Formula, Symmetry, Case, Method, Remark, Result, experiment
IrZnGa2, P42/mnm, -, r²SCAN, -, volumetric mass density 9.40 g/cm³; energy relative to competing phases -40 meV per atom; E_coh 3.99 eV atom⁻¹; DOS at E_F 0.06 per eV per atom, -
MgVRu2, Fm-3m, -, r²SCAN, -, B_0 209 GPa, -
Sc2GaGeO2, "P-4m2, tetragonal", -, GGA-PBEsol, -, volumetric mass density 4.73 g/cm³; energy relative to competing phases 108 meV per atom; DOS at E_F 0.32 per eV per atom, -
3C-SiC, -, -, r2SCANh, -, high-frequency dielectric constant 6.34; frequency of the softest optical mode at the Brillouin-zone center 808 1/cm; frequency of the highest optical mode at the Γ point (LO–TO splitting included) 994 1/cm, electronic permittivity = 6.52
Be7B3, Im-3m, -, r²SCAN, -, total magnetic moment per atom 0.00 Bohr magnetons per atom, -
Y2BiTe4, Imma, (011) surface, r2SCAN+rVV10, -, surface energy 0.41 J/m^2, -
HoScS3, Pnma, -, GW (G0W0@r2SCAN), 4f levels left out, calculated energy gap 3.20 eV, -
SnWO4, "Pnna, orthorhombic", "temperature: 900, bands: hse06, carriers: electrons, doping: 19", r2SCAN's bands fitted to HSE06's (with spin-orbit coupling), -, "electronic band gap used (HSE06 hybrid functional, spin-orbit effects included) 2.05 eV", -
ZrBeB, "P-6m2, hexagonal", -, r²SCAN, -, G 162 GPa; Young's modulus of elasticity 372 GPa, -
VO, "P63/mmc, hexagonal", "gap: HSE06, wavelength: 589, thickness: 500", r2SCAN+U with independent particles and HSE06's gap, -, linear absorption coefficient at a wavelength of 589 nm 0.00 per μm; maximum theoretical power conversion efficiency (PCE) of a solar absorber layer 500 nm thick 1.3 %; ε_∞ (IPA) 5.84; reciprocal dispersive power 14.4, -
RbCuSe(11-21), "P63/mmc, hexagonal", -, r2SCAN+rVV10, -, surface energy 0.44 J/m^2, -
InMo3Tc3Se8, "R3, rhombohedral", -, "HSE06, on the structure from r2SCAN+rVV10, of the electrons alone, at long wavelengths", -, HSE06 birefringence 0.127; HSE06 refractive index 3.884, -
MgNi3O7, "P-1, triclinic", "temperature: 300, mass of: Mg, mass: 6.0", "Boltzmann equation in r2SCAN, with Mg's mass set to 6", -, "wave-like tunneling fraction of the lattice thermal conductivity at 300 K from the Boltzmann transport equation in r2SCAN with the mass of one element altered 1.06 %; relative weight of four-phonon processes in the scattering of heat-conducting phonons at 300 K after changing the mass of one atomic species (r2SCAN Boltzmann transport) 3.1 %; κ-weighted median phonon MFP at 300 K with mass substitution on one element (Boltzmann transport, r2SCAN meta-GGA) 73.3 nm; lattice thermal conductivity along the a axis at 300 K from the Boltzmann transport equation in r2SCAN with the atomic mass of one element changed 60.33 W m-1 K-1; κ_L along b at 300 K (r2SCAN, phonon BTE, modified mass for one element) 64.94 W m-1 K-1; c-axis lattice thermal conductivity at 300 K from the Boltzmann transport equation in r2SCAN with the atomic mass of one element altered 21.29 W m-1 K-1", -
Ti6C2N, "P42/mnm, tetragonal", -, r²SCAN, -, "√⟨v_F²⟩ 3.31 10⁵ m/s; plasma frequency along the a axis 3.34 eV; ħω_p,b 3.34 eV; ħω_p,c 3.92 eV", -
CsGaP2, "Cmme, orthorhombic", -, r²SCAN, -, volumetric mass density 3.93 g/cm³; energy relative to competing phases 61 meV per atom; E_coh 3.09 eV atom⁻¹, -
Tl3Ni4InO14, "R-3m, rhombohedral", "temperature: 900, bands: hse06, carriers: electrons, doping: 19", "AMSET without the carriers' screening of phonons (r2SCAN's bands fitted to HSE06's, with spin-orbit coupling)", -, AMSET-calculated electron mobility μ_e at 900 K 1 cm²/(V s); electron mobility μ_e at 900 K along the second-highest-mobility axis (AMSET) 1 cm²/(V s); polar optical phonon (POP) fraction of intrinsic electron scattering at 900 K 89 %; inverse electron lifetime due to polar phonons in the impurity-free crystal at 900 K 378.3 per ps; AMSET carrier mobility at an n-type doping level of 10¹⁹ cm⁻³ and T = 900 K 1 cm²/(V s); n-type electrical conductivity from AMSET at a carrier density of 10¹⁹ cm⁻³ and T = 900 K 1 S/cm, -